Simulation summary

AuK2Rb2ICl2 (#10) was studied in DFT-PBEsol, where its modulus of rigidity (Hill average) equals 6.95 GPa, its polycrystalline Young's modulus (Hill) equals 17.91 GPa, its highest zone-center phonon frequency of the computed cell equals 134.7 1/cm, its enthalpy of mixing ΔH_mix from the P2/m end members Rb4AuICl2 and K4AuICl2 equals 8.853 meV per atom, its Hill-averaged Poisson ratio equals 0.288 and its polycrystalline longitudinal sound velocity equals 2.560 km s⁻¹.

Within DFT-PBEsol, CdSiN2 (#122) (at 20 gigapascals) is found to have a softest optical mode frequency at q = 0 (negative if unstable) of 128.2 1/cm, a mean electronic dielectric constant ε_∞ of 5.558 and a mean long-wavelength refractive index of 2.357.

Within r2SCAN+rVV10, Sn2TaS2Se4 (#156) is found to have a ΔH_f of -0.63 eV atom⁻¹.

Within optB88-vdW, Ru3Ni2Al5 (P4/mmm) is found to have a mean atomic volume of 13.0 A^3/atom.

CdAl4P4S (R3m) was studied in MACE-MPA-0 (machine-learned potential) (remark: without LO-TO splitting), where its highest Γ-point phonon frequency equals 432 1/cm.

Within DFT-PBEsol, AlZn3Li2 (#166) is found to have a mean atomic volume of 15.6 A^3/atom.

Within DFT-r2SCAN, LuTaO4 (P2/c) is found to have a mean atomic volume of 11.9 A^3/atom. When it is measured, the volume is 11.92 Å³/atom (diffraction).

NiRbSbF6 (#143) was studied in CHGNet 0.3.0 (machine-learned potential), where its softest optical mode frequency at q = 0 (negative if unstable) equals 58.06 1/cm.

AuTi2B2 (#65) was studied in DFT-PBEsol, where its softest optical mode frequency at q = 0 (negative if unstable) equals 129.3 1/cm.

MoTa4 (#12) was studied in EAM (force field), where its modulus of rigidity (Hill average) equals 77.07 GPa, its polycrystalline Young's modulus (Hill) equals 205.7 GPa, its Hill-averaged Poisson ratio equals 0.335, its polycrystalline longitudinal sound velocity equals 4.458 km s⁻¹, its aggregate shear-wave velocity V_S equals 2.223 km s⁻¹ and its Debye temperature derived from elastic moduli equals 286.2 K.

AgCs3Br2 (#139) was studied in DFT-PBEsol, where its mean atomic volume equals 47.9 A^3/atom.

AlBa2Te4 (#11) was studied in DFT (LDA), where its calculated E_gap equals 0.00 eV.